Simulation summary

compound & symmetry & system & method & remark & ionization energy [eV] & lab value \\
\hline
CdSb & Pbca & (001) surface, 8.7 Å film & r2SCAN meta-GGA & - & 4.7 & - \\
ZrSe₃ (zirconium selenide) & P2₁/m, #11 & sheet, 2 layers & r2SCAN+rVV10 & - & 5.4 & - \\
Cd2SnO4 & Pbam & (010) surface, 5.0 Å film & DFT (PBE) & - & 5.6 & - \\
2H-Te₂W & - & sheet, 4 layers & HSE06@PBE & - & 4.7 & - \\
alpha-quartz GeO₂ & - & (0001) surface plane, 5.8 Å film & HSE06 hybrid DFT & - & 9.4 & - \\
delafossite LaCuO2 & R-3m & (11-20) surface, 7.6 Å film & LAK & - & 3.8 & - \\
CSnTeZn & R3m, #160 & (112̄0) surface plane, 3.8 Å film & DFT (PBEsol) & - & 5.1 & - \\
BiInS₃ (bismuth indium sulfide) & - & Ge atom occupying an In lattice site in a sheet, 1 in 7 & DFT (PBEsol) & doubtful & 5.6 & - \\
HgSeTeZn & P3m1, #156 & (112̄0) surface plane, 6.5 Å film & r2SCAN meta-GGA & - & 5.7 & - \\
SSb₄SeTe₄ & Pm, #6 & sheet, 1 layer & r2SCAN+rVV10 & doubtful & 5.3 & - \\
β-Ge₃N₄ & P6₃/m, #176 & (0001) surface plane, 6.2 Å film & PBE0@PBE & - & 7.5 & - \\
BaBi₂CaF₂S₄ & - & sheet & r2SCAN meta-GGA & - & 5.4 & - \\
chalcopyrite-type CuN₂P & - & (110) surface plane, 9.3 Å film & PBE+D4 & - & 5.6 & - \\
ScGeSbTe4 & R3m & sheet, 2 layers & rSCAN & doubtful & 4.8 & - \\
HfZrS₆ (hafnium zirconium sulfide) & - & sheet & DFT (PBEsol) & - & 5.9 & - \\
Al₂Ga₂SSeTe₂ & - & sheet & revPBE+D3 & doubtful & 4.7 & - \\
GeSb₂SeTe₃ & R3m, #160 & sheet, 1 layer & DFT-LDA & doubtful & 4.6 & - \\
GaAlO₃ (gallium aluminum oxide) & R3̄, #148 & (112̄0) surface plane, 7.3 Å film & DFT (PBEsol) & - & 7.1 & - \\
Al2PAs & R3m & (11-20) surface, 7.9 Å film & DFT-LDA & - & 5.7 & - \\
BiSbSeTe₂ & R3m, #160 & sheet, 2 layers & HSE06 hybrid DFT & doubtful & 4.7 & - \\
Mo₂S₃Se & P2₁/m, #11 & sheet, 2 layers & rev-vdW-DF2 & - & 5.9 & - \\
LuTaO₄ (lutetium tantalum oxide) & P2/c, #13 & (001) surface plane, 10.5 Å film & DFT (PBE) & - & 6.5 & - \\
tetragonal OSn & - & sheet, 1 layer & PBEsol+D3(BJ) & - & 5.5 & OSn (P4/nmm): ionisation energy = 4.65 eV (film, p-type, measured in air, photoelectron spectroscopy in air) \\
Mg₂ZnCl₆ (magnesium zinc chloride) & - & sheet & HSE06 hybrid DFT & - & 8.9 & - \\
cubic Na₂S & - & (110) surface plane, 11.6 Å film & DFT (PBE) & - & 4.5 & - \\
PbCl2-type S₂Th & Pnma, #62 & (001) surface plane, 8.6 Å film & r2SCAN+D3(BJ) & - & 7.0 & - \\
alpha-GeSe & Pnma, #62 & sheet, 1 layer & RPBE & - & 4.6 & GeSe (orthorhombic layered, Pnma): ionisation energy = 5.48 eV (XPS) \\
Sn₃Si (tin silicide) & R3m, #160 & (112̄0) surface plane, 4.5 Å film, hydrogen-capped & DFT (PBE) & - & 5.0 & - \\
K₄ZnP₂ (potassium zinc phosphide) & R3̄m, #166 & (112̄0) surface plane, 8.5 Å film & r2SCAN meta-GGA & - & 2.8 & - \\
MoSSe & Pm, #6 & sheet, 2 layers & PBE+D3(BJ) & doubtful & 5.2 & - \\
BiSbTe₃ & P2/m, #10 & sheet, 2 layers & DFT-LDA & - & 5.1 & - \\
CsI (cesium iodide) & - & (001) film, about 12 Å thick, with K for the outermost Cs & r2SCAN meta-GGA & - & 5.9 & - \\